monoclinic In₂Sc₂P₃F₃ (C2, no. 5) by sX-LDA → computed band gap E_g 0.9 eV
tetragonal Al₅SiS₄ (I4/m, no. 87) by PBEsol → average volume per atom 17 Å^3/atom
tetragonal TaAsSe (P4/nmm, no. 129) by MACE-MPA-0 (machine-learned potential) → average volume per atom 18 Å^3/atom
trigonal Mg₂BaP₂O₈ (P3̄, no. 147), (0001) in-plane biaxial strain of -3% by r2SCAN → average electron effective mass 0.52 m₀
triclinic Cs₃FrH₄O₄ (P1, no. 1), 40% unlike-species pairs, P1 ordering by HSE06 → computed band gap E_g 5.0 eV
MgZn3O4 (Cm) by r2SCAN → average volume per atom 12 Å^3/atom
hexagonal InFe₃ (P6₃/mmc, no. 194), uud state by rev-vdW-DF2 → density of states within about 0.2 eV of the Fermi energy 1.514 states/eV per atom, spin polarization around the Fermi energy 14.97 %, maximum spin magnetic moment on a single atom 2.303 Bohr magnetons, ΔE vs. the FM-start solution 257.6 meV per Fe atom
cubic Pt₃Ta (Pm3̄m, no. 221), (110) in-plane biaxial strain of +1% by r2SCAN → average volume per atom 16 Å^3/atom; vs measured: unstrained Pt3Ta (Pmmn): volume = 15.39 Å³/atom (diffraction)